Calculated properties

With GGA-PBEsol, we obtain for the strontium indium oxide SrIn2O4 (Pnma, no. 62) an average volume per atom of 13.2 Å³ per atom. In the lab, it shows a volume of 13.10 Å³/atom (diffraction).
With GGA-PBEsol, we obtain for KLi2BP2 (I4/mmm, no. 139) a compression modulus of 31 GPa.
With r²SCAN, we obtain for In2GaP2Sb (I-4m2, no. 119) (P = 0.5 GPa) (remark: without LO-TO splitting) a highest phonon wavenumber at q = 0 (without LO–TO splitting) of 320 1/cm.
With GGA-PBEsol, we obtain for Li2CaSnTe2Se2 (Fmm2, no. 42) a formation energy per atom of -0.93 eV atom⁻¹.
With rSCAN, we obtain for Rb2ZnGeTe4 (I-42m, no. 121) a conduction-band effective mass of 0.37 m_e.
With HSE, we obtain for Ti3RuCN3 (P4mm) a formation energy per atom of -1.12 eV atom⁻¹.
Calculations on the copper aluminum selenide CuAlSe2 (P4_2/m, no. 84) with r²SCANh yield a theoretical electronic band gap of 3.52 eV. As measured, CuAlSe2 (I-42d) has a band gap of 2.67 eV (direct).
Calculations on NbRhCo3Ni (R3m) with r²SCAN yield a near-Fermi-level density of states (DOS, window half-width ≈ 0.4 eV) of 0.859 states/eV per atom, a spin polarization around the Fermi energy of -48.04 %, a maximum zone-centre phonon frequency ω_max of the modelled cell of 382.2 1/cm, a maximum spin magnetic moment on a single atom of 1.795 μB and a ΔH_mix relative to NbRhNi4 (F-43m) and NbRhCo4 (F-43m) of 7.146 meV per atom.
With LDA (VWN), we obtain for Co3InN (Pm-3m) a near-Fermi-level density of states (DOS, window half-width ≈ 0.2 eV) of 0.801 states/eV per atom, a spin polarization around the Fermi energy of -24.66 % and a maximum spin magnetic moment on a single atom of 0.737 μB.
Calculations on MgTiPdIn (P4mm) with LAK (remark: doubtful) yield an average Fermi velocity of 3.247 10⁵ m/s.
Calculations on the scandium manganese silicide ScMn2Si2 (I4/mmm, no. 139) with MACE-MPA-0 (machine-learned potential) yield a stiffness matrix element C44 of 77.18 GPa and a polycrystalline Poisson's ratio ν (Hill average) of 0.243.
Calculations on Zn2SnSiP4 (I-4, no. 82) with PET-MAD-S 1.6 (machine-learned potential) (remark: without LO-TO splitting) yield a highest phonon wavenumber at q = 0 (without LO–TO splitting) of 433 1/cm.
Calculations on intermetallic ZrTiZn (P4/mmm, no. 123) with optB86b-vdW yield a formation energy per atom of -0.15 eV atom⁻¹.
With GGA-PBEsol, we obtain for La2FeSn (R3m) (remark: not the ground state; without LO-TO splitting) a highest phonon wavenumber at q = 0 (without LO–TO splitting) of 196 1/cm.
With WC, we obtain for Zr2N2Te (P6_3/mmc, no. 194) (P = 5 GPa) a near-Fermi-level density of states (DOS, window half-width ≈ 0.2 eV) of 0.104 states/eV per atom.
Calculations on Sn2ZnN (P63/mmc) (on the lattice of Ti2ZnN) with CHGNet 0.3.0 (machine-learned potential) (remark: without LO-TO splitting) yield a highest phonon wavenumber at q = 0 (without LO–TO splitting) of 341 1/cm.
Calculations on intermetallic ScZrIr2 (Fm-3m, no. 225) with SevenNet-l3i5 (machine-learned potential) yield a formation energy per atom of -0.95 eV atom⁻¹.
Calculations on intermetallic GaAl5 (P-3m1, no. 164) with vdW-DF3-opt2 yield a formation energy per atom of 0.01 eV atom⁻¹.
Calculations on Hf2TiAlC4 (Pmmm) with SevenNet-l3i5 (machine-learned potential) (remark: without LO-TO splitting) yield a highest phonon wavenumber at q = 0 (without LO–TO splitting) of 748 1/cm.
Calculations on wolframite-type GaTaO4 (P2/c, no. 13) (+1.2% (001) biaxial strain) with MACE-MPA-0+D3(BJ) (machine-learned potential) yield an average volume per atom of 11.0 Å³ per atom.
With HISS, we obtain for Ta2HfC2Si (I4mm, no. 107) a theoretical electronic band gap of 0.00 eV.
With mBEEF, we obtain for the indium gallium aluminum nitride InGaAl2N4 (I-42m, no. 121) (+1.2% (001) biaxial strain) a total energy per atom referenced to zero strain of 2.954 meV per atom and a mean biaxial stress (tension positive) of 3.606 GPa.
With SCAN, we obtain for Li2Mg2SbAs (P4mm, no. 99) a conduction-band effective mass of 0.31 m_e.
With PBEsol+D3(BJ), we obtain for InGaPAs (R3m, no. 160) (remark: doubtful: it includes the strain energy of another functional's geometry) a formation energy per atom of -0.18 eV atom⁻¹.
Calculations on intermetallic Hf4Mo (R-3m, no. 166) with LAK yield an average volume per atom of 21.5 Å³ per atom.
With r²SCAN, we obtain for the manganese aluminum telluride MnAl2Te4 (I-42m, no. 121) (shear strain of +1.12% between the [001] and [110] directions) a theoretical electronic band gap of 1.38 eV.
With HSE, we obtain for BaCaOS (P63mc) a theoretical smallest direct gap of 4.540 eV.
Calculations on intermetallic Sc2CoIn (P4/mmm, no. 123) with HSE yield a compression modulus of 83 GPa.
With GFN1-xTB (tight binding), we obtain for In5P2As3 (Imm2, no. 44) an average volume per atom of 27.4 Å³ per atom.
Calculations on MgZn4SeTe4 (Imm2, no. 44) (uniaxial ε_[001] = +2.4%, ε⊥ = 0) with GGA-PBEsol (remark: doubtful) yield an average high-frequency dielectric constant of 8.108 and a directionally averaged long-wavelength refractive index of 2.848.
Calculations on GaAl4Sb3As2 (R3m, no. 160) with MACE-MPA-0 (machine-learned potential) yield a stiffness matrix element C44 of 22.88 GPa, a polycrystalline Poisson's ratio ν (Hill average) of 0.301, a theoretical Vickers hardness (Hv, empirical model) of 3.852 GPa, a longitudinal sound speed in the polycrystalline material of 4.617 km s⁻¹, a transverse sound velocity vt of the polycrystalline aggregate of 2.461 km s⁻¹ and a Debye temperature ΘD from the average sound velocity of 271.8 K.
Calculations on intermetallic Ba2CuAu (P6_3/mmc, no. 194) with HSE yield an average volume per atom of 39.2 Å³ per atom.